DFT results

Calculations on F$_5$InSn (space group P2/c) with hybrid DFT (HSE06) yield a theoretical band gap of 4.3 eV. With r²SCANh, we obtain for Ga15AlSn7SiO40 (space group Pm) a theoretical band gap of 3.9 eV. Calculations on N$_2$NbSc (space group P6$_3$/mmc) with DFT (PBEsol) yield a theoretical band gap of 0.0 eV. With DFT (r2SCAN), we obtain for ordered In$_{0.5}$Ga$_{0.25}$Al$_{0.25}$As (space group Pc) a theoretical band gap of 0.9 eV. Calculations on ordered Na$_{0.5}$Li$_{0.5}$ScTe$_2$ (space group R$\bar{3}$m) with hybrid DFT (HSE06) yield a theoretical band gap of 1.3 eV. With hybrid DFT (HSE06), we obtain for AgAuHfMgO$_4$ (space group Pmma) a theoretical band gap of 2.6 eV. With DFT (r2SCAN), we obtain for LuNb$_3$O$_6$ (space group Cm) a theoretical band gap of 0.4 eV. Calculations on MgHg3Te4 (space group P-43m) with HSE06 with spin-orbit coupling yield a theoretical band gap of 0.5 eV. Calculations on GeO2 (space group I-42d) with hybrid DFT (HSE06) yield a theoretical band gap of 4.8 eV. As measured, GeO2 (rutile, P42/mnm) has an optical gap of 5.35 eV (direct-allowed transition). Calculations on CdCl$_2$ (space group P4$_2$/mnm) with an optimally tuned hybrid with spin-orbit coupling yield a theoretical band gap of 5.6 eV. When CdCl2 (phase not stated) is measured, the band gap is 6.7 eV (35 K, approximate, onset of interband transition above exciton peak, reflectance). With hybrid DFT (HSE06), we obtain for AlF$_3$ (space group P6/mmm) a theoretical band gap of 10.1 eV. Experiment gives AlF3 (R-3c) a band gap of 11.0 eV (approximate value). Calculations on NaTaW3O12 (space group R-3c) with hybrid DFT (HSE06) yield a theoretical band gap of 4.4 eV. With hybrid DFT (HSE06), we obtain for CdMg$_2$S$_3$ (space group P3m1) a theoretical band gap of 2.8 eV. With hybrid DFT (HSE06), we obtain for Ir$_3$O$_8$Sr$_2$ (space group P4$_1$32) a theoretical band gap of 0.0 eV. Calculations on BaSrCaTeO6 (space group R3) with hybrid DFT (HSE06) yield a theoretical band gap of 5.4 eV. With hybrid DFT (HSE06), we obtain for AuMo$_8$Na$_{15}$O$_{32}$ (space group C2/m) a theoretical band gap of 3.5 eV. Calculations on ordered In$_{0.5}$Al$_{0.5}$Se$_{0.5}$S$_{0.5}$ (space group C2/c) with hybrid DFT (HSE06) yield a theoretical band gap of 2.1 eV. Calculations on FMoNaO$_3$ (space group P2$_1$/m) with QSGW yield a theoretical band gap of 7.0 eV. With hybrid DFT (HSE06), we obtain for F$_{12}$Ga$_5$H$_6$O$_6$Tl (space group P$\bar{1}$) a theoretical band gap of 4.0 eV. With HSE06 with spin-orbit coupling, we obtain for famatinite-type Cu$_3$SbSe$_4$ a theoretical band gap of 0.0 eV. In experiments on it, the band gap is 0.3 eV. Calculations on Cu12Hg5Sn6BPSe18S5 (space group P1) with r²SCANh yield a theoretical band gap of 0.4 eV. With hybrid DFT (HSE06), we obtain for MoO$_{12}$Sm$_6$ (space group R$\bar{3}$) (remark: 4f levels left out) a theoretical band gap of 3.7 eV. With hybrid DFT (HSE06), we obtain for O$_{26}$Re$_2$Te$_5$Zn$_4$ (space group P$\bar{3}$) a theoretical band gap of 2.6 eV. Calculations on elpasolite Cl$_6$Cs$_2$InNa with r²SCAN+rVV10 yield a theoretical band gap of 3.8 eV. As measured, it has an optical gap of 4.9 eV (powder, UV-vis absorption). With DFT (r2SCAN), we obtain for B$_4$Ba$_2$In$_4$LaN$_4$ (space group P3m1) a theoretical band gap of 0.0 eV. With DFT (r2SCAN), we obtain for Bi$_4$C$_3$Pb$_2$Zr$_6$ (space group C2/m) a theoretical band gap of 0.0 eV. Calculations on ordered Hf$_{0.5}$Zr$_{0.5}$O$_2$ (space group P$\bar{4}$m2) with hybrid DFT (HSE06) yield a theoretical band gap of 6.0 eV. Calculations on AsHgIO$_3$ (space group R$\bar{3}$) with hybrid DFT (HSE06) yield a theoretical band gap of 1.7 eV. Calculations on Ag$_2$BaO$_4$Si (space group I222) with hybrid DFT (HSE06) yield a theoretical band gap of 2.0 eV. Calculations on Cu2Ge2WSe4S4 (space group P-42m) with hybrid DFT (HSE06) yield a theoretical band gap of 1.5 eV. With r²SCAN+rVV10, we obtain for BaGa$_3$LiN$_4$ (space group P4$_2$/m) a theoretical band gap of 2.3 eV. With r²SCANh, we obtain for MgUHf22O24N16 (space group Pm) a theoretical band gap of 2.9 eV.